{"formula": "AgMo2Te4", "sg": "Fd-3m", "case": "at the lattice parameters of Cr2AgTe4", "xc": "GGA-PBE", "magnetic moment per atom [μB per atom]": 0.59}
{"formula": "Al5CoNi3Ru", "sg": "Amm2", "case": "uniaxially strained by +3% along [010]", "xc": "DFT-LDA", "magnetic moment per atom [μB per atom]": 0.00}
{"formula": "Li2Mn9O19", "sg": "C2/m", "xc": "PBE+U", "magnetic moment per atom [μB per atom]": 0.90}
{"formula": "Au2Eu3Ni6", "sg": "Im-3m", "xc": "PBE+U", "magnetic moment per atom [μB per atom]": 1.89}
{"formula": "Sb2Se3V3", "sg": "P-62m", "xc": "DFT-LDA", "magnetic moment per atom [μB per atom]": 0.45}
{"formula": "Cr2MgO6Zn", "sg": "R3", "xc": "PBE+U", "magnetic moment per atom [μB per atom]": 0.40}
{"formula": "Fe5Ni2Pt3", "sg": "P4/mmm", "case": "uniaxially strained by +1.5% along [100]", "xc": "GGA-PBEsol", "magnetic moment per atom [μB per atom]": 1.62}
{"formula": "AlInMn6", "sg": "Pm-3", "xc": "GGA-PBE", "magnetic moment per atom [μB per atom]": 0.48}
{"formula": "CrMoS6", "sg": "P4/mmm", "case": "at a pressure of 4 GPa", "xc": "vdW-DF-C09", "magnetic moment per atom [μB per atom]": 0.09}
{"formula": "L10 FePt", "xc": "revTPSS", "magnetic moment per atom [μB per atom]": 1.64, "measured": "net moment = 1.7 μB/atom"}
{"formula": "CoFeNiPt", "sg": "Pmmm", "xc": "revPBE", "magnetic moment per atom [μB per atom]": 1.39, "measured": "Fe0.25Co0.25Ni0.25Pt0.25 (alloy, Fm-3m): saturation moment per atom = 1.456 μB (50 K, isothermal magnetization curve)"}
{"formula": "BiFeI", "sg": "Pmn21", "xc": "r²SCAN", "magnetic moment per atom [μB per atom]": 0.65}
{"formula": "AgAlNi2", "sg": "Fm-3m", "case": "at the lattice parameters of Ni2GaAl", "xc": "MS2", "magnetic moment per atom [μB per atom]": 0.00}
{"formula": "Cr4O11Sb2", "sg": "C2/m", "xc": "r²SCAN", "magnetic moment per atom [μB per atom]": 0.47}
{"formula": "Co3Cu", "sg": "Pmmm", "xc": "GGA-PBEsol", "magnetic moment per atom [μB per atom]": 1.21}
{"formula": "CoMn", "sg": "Amm2", "xc": "GGA-PBEsol", "magnetic moment per atom [μB per atom]": 0.00}
{"formula": "Hf4Zr6Cr3Ge", "sg": "P63/mmc", "xc": "GGA-PBE", "magnetic moment per atom [μB per atom]": 0.00}
{"formula": "GeRu4Si", "sg": "P-6m2", "xc": "GGA-PBE", "magnetic moment per atom [μB per atom]": 0.26}
{"formula": "ZnCr2O4", "sg": "I41/amd", "case": "+0.75% biaxial strain in the (001) plane", "xc": "DFT-LDA", "magnetic moment per atom [μB per atom]": 0.00}
{"formula": "Pt3Fe", "sg": "Cmmm", "case": "+4.5% biaxial strain in the (001) plane, other dimensions held", "xc": "GGA-PBE", "magnetic moment per atom [μB per atom]": 1.06, "measured": "unstrained Fe0.25Pt0.75 (alloy, Fm-3m): saturation moment per atom = 0.94 μB (4.2 K, magnetization)"}
{"formula": "Fe6Ga2C", "sg": "P4/mmm", "xc": "GGA-PBEsol", "magnetic moment per atom [μB per atom]": 1.13}
{"formula": "Co", "sg": "Fm-3m", "xc": "GGA-PBE", "magnetic moment per atom [μB per atom]": 1.63, "measured": "saturation moment per atom = 1.7 μB (fcc, approximate value)"}
{"formula": "Ge2MgTe5Ti", "sg": "P3m1", "case": "strained +1.5% in shear between [1-100] and [0001]", "xc": "DFT-LDA", "magnetic moment per atom [μB per atom]": 0.00}
{"formula": "L10 FeNi", "xc": "GGA-PBEsol", "magnetic moment per atom [μB per atom]": 1.57, "measured": "Fe0.5Ni0.5 (alloy, Fm-3m): saturation moment per atom = 1.65 μB (magnetisation)"}
{"formula": "PtNi2Cu", "sg": "P-6m2", "xc": "r²SCAN", "magnetic moment per atom [μB per atom]": 0.46}
{"formula": "AsCuF4", "sg": "Cmmm", "case": "at a pressure of 8 GPa", "xc": "GGA-PBEsol", "magnetic moment per atom [μB per atom]": 0.03}
{"formula": "Y12Ni6Pb", "sg": "Im-3", "xc": "GGA-PBE", "magnetic moment per atom [μB per atom]": 0.00}
{"formula": "Co8Fe2MnPt", "sg": "Pmm2", "xc": "GGA-PBEsol", "magnetic moment per atom [μB per atom]": 1.51}
{"formula": "Co2CuNi", "sg": "P-6m2", "xc": "r²SCAN", "magnetic moment per atom [μB per atom]": 1.07}
{"formula": "Al2O6TiY", "sg": "I-42m", "xc": "GGA-PBE", "magnetic moment per atom [μB per atom]": 0.10}
{"formula": "B2FeIr5Sc2", "sg": "P4/mbm", "xc": "GGA-PBE", "magnetic moment per atom [μB per atom]": 0.43}
{"formula": "TbTe", "sg": "P-6m2", "xc": "GGA-PBE", "magnetic moment per atom [μB per atom]": 3.13}